Ge5Si3 [P3m1], +1.2% biaxial strain in the (0001) plane by r²SCAN => volume 22.1 Å³ per atom
delafossite AgInO2 [R-3m] by PET-OMAD-S (machine-learned potential) => volume 14.7 Å³ per atom; vs experiment: volume 14.63 Å³/atom (diffraction)
Co2Fe3 [R-3m, #166] by GGA-PBEsol => density of states within about 0.2 eV of the Fermi level 1.079 states/eV per atom, spin polarisation near the Fermi level -66.71 %, largest spin moment on one atom 2.592 μB
ilmenite-type ZnTiO3 [R-3, #148], (11-20) in-plane biaxial strain of +2.4% by MACE-MPA-0 (machine-learned potential) => energy relative to the unstrained cell 9.327 meV/atom, mean in-plane stress, positive in tension 5.157 GPa
Nb2O5 [Pmmn, #59] by SevenNet-0+D3(BJ) (machine-learned potential) => energy relative to the Cmmm structure -16.87 meV/atom
C15 CaAl2 [Fd-3m] by r²SCAN => calculated band gap 0.00 eV
Cu2CdTiS4 [I-42m, #121], (110) in-plane biaxial strain of -2.25% by GGA-PBE => energy relative to the unstrained cell 6.598 meV/atom, mean in-plane stress, positive in tension -2.123 GPa
tetragonal β-Bi2O3 by GGA-PBE (remark: doubtful: it includes the strain energy of another functional's geometry) => formation energy -1.17 eV per atom; vs experiment: Bi2O3 (P21/c): formation enthalpy -570.7 kJ/mol (298 K)
Sc2AlN3 [P-3m1, #164] by MACE-MPA-0 (machine-learned potential) => shear modulus (Hill average) 142.6 GPa, Young's modulus (Hill average) 350.1 GPa, elastic constant C11 421.9 GPa, elastic constant C12 131.4 GPa, elastic constant C13 86.74 GPa, elastic constant C33 471.2 GPa
GaAlPSb [P3m1, #156] by MACE-MPA-0 (machine-learned potential) => shear modulus (Hill average) 30.91 GPa, Young's modulus (Hill average) 79.39 GPa, elastic constant C11 97.29 GPa, elastic constant C12 43.17 GPa, elastic constant C13 35.72 GPa, elastic constant C33 130.0 GPa
SrCaO2 [P-6m2, #187] by PBE+D3 => hole mass (harmonic mean over directions) 0.795 m_e
In4Al2B2Sb3As5 [Pm] by SCAN (remark: doubtful: it includes the strain energy of another functional's geometry) => formation energy -0.05 eV per atom
GeSi4 [R-3m, #166], (0001) in-plane biaxial strain of -0.5% by GFN1-xTB (tight binding) => volume 22.3 Å³ per atom
Ni2ZnO4 [I41/a, #88] by HSEsol => magnetic moment 0.29 μB per atom
PbS, 2D sheet by GGA-PBEsol (remark: doubtful) => ionization energy 6.91 eV
ScTa3Fe8 [P3m1], spins ferromagnetic by WC => density of states within about 0.4 eV of the Fermi level 1.078 states/eV per atom, spin polarisation near the Fermi level -6.15 %, largest spin moment on one atom 1.747 μB